Nb6FeSb2 [P-62m] by PET-OMat-S (machine-learned potential) (remark: without LO-TO splitting) → top zone-centre optical mode 234 cm^-1
Ir₆Cu₃AlIn₂ [C2/m, #12] by GGA-PBEsol (remark: without LO-TO splitting) → top zone-centre optical mode 340 cm^-1
GeCoSi [Pnma, #62] by PET-OMat-S (machine-learned potential) (remark: without LO-TO splitting) → top zone-centre optical mode 364 cm^-1
Ir7Ni3 [C2/m] by SevenNet-0 (machine-learned potential) (remark: without LO-TO splitting) → top zone-centre optical mode 203 cm^-1
GdAgOSe [P4/nmm, #129] by SevenNet-0 (machine-learned potential) (remark: without LO-TO splitting) → top zone-centre optical mode 442 cm^-1
BaCa₂Pb [Cmcm, #63] by GGA-PBEsol (remark: without LO-TO splitting) → top zone-centre optical mode 173 cm^-1
ordered Ba₀.₂₅Ca₀.₇₅MgSbH [I4mm, #107] by PET-OMAD-S (machine-learned potential) (remark: without LO-TO splitting) → top zone-centre optical mode 936 cm^-1
YNb2Al4 [I4/mmm] by optB88-vdW (remark: without LO-TO splitting) → top zone-centre optical mode 366 cm^-1
CsTlAg₂Br₄ [I222, #23] by SOGGA (remark: without LO-TO splitting) → top zone-centre optical mode 234 cm^-1
ordered In₀.₅Al₀.₅Sb [R3m, #160], +2% biaxial strain in (0001), no Poisson relaxation by rev-vdW-DF2 (remark: without LO-TO splitting) → top zone-centre optical mode 288 cm^-1
K2SrSb2O7 [I4/mmm] by optB88-vdW (remark: without LO-TO splitting) → top zone-centre optical mode 681 cm^-1
Eu₂ZnH₆ [P-3m1, #164] by GGA-PBEsol (remark: without LO-TO splitting) → top zone-centre optical mode 1224 cm^-1
BaCd₂P₂ [P-3m1, #164], +3% biaxial strain in (11-20), no Poisson relaxation by GGA-PBEsol (remark: without LO-TO splitting) → top zone-centre optical mode 240 cm^-1; vs experiment: unstrained BaCd2P2 (P-3m1): highest zone-centre phonon = 262 cm⁻¹ (powder, Raman)
Li₃AgH₄Se₄ [P2, #3] by PET-OMAD-S (machine-learned potential) (remark: doubtful: it relaxed to a cell whose proportions differ from the given one's by over 8%; without LO-TO splitting) → top zone-centre optical mode 2242 cm^-1
AuAg4 [I4/mmm] by EAM (force field) (remark: without LO-TO splitting) → top zone-centre optical mode 163 cm^-1
Fr2AsOF5 [I4mm] by r²SCAN+D4 (remark: without LO-TO splitting) → top zone-centre optical mode 871 cm^-1
CrIrTe [Cmcm, #63] by rVV10 (remark: without LO-TO splitting) → top zone-centre optical mode 317 cm^-1
Nb₂NiAl₃ [R-3m, #166] by MACE-MPA-0 (machine-learned potential) (remark: without LO-TO splitting) → top zone-centre optical mode 472 cm^-1
NbVO5 [P4/nmm] by PET-OMAD-S (machine-learned potential) (remark: without LO-TO splitting) → top zone-centre optical mode 964 cm^-1
Pd₇Ge₂Si₂ [P3m1, #156] by SevenNet-l3i5 (machine-learned potential) (remark: doubtful: it relaxed to a cell whose proportions differ from the given one's by over 8%; without LO-TO splitting) → top zone-centre optical mode 323 cm^-1
In4Hf2WO12 [P1] by PET-MAD-S 1.6 (machine-learned potential) (remark: without LO-TO splitting) → top zone-centre optical mode 758 cm^-1
Ir₃Ge [Pm-3m, #221] by SevenNet-l3i5 (machine-learned potential) (remark: without LO-TO splitting) → top zone-centre optical mode 140 cm^-1
C₂N₂S₃ [Pnma, #62], constrained to the C₂N₂Se₃ lattice by HSE06+D3(BJ) (remark: without LO-TO splitting) → top zone-centre optical mode 2266 cm^-1
CoSc2O [R-3m] by GGA-PBEsol (remark: without LO-TO splitting) → top zone-centre optical mode 398 cm^-1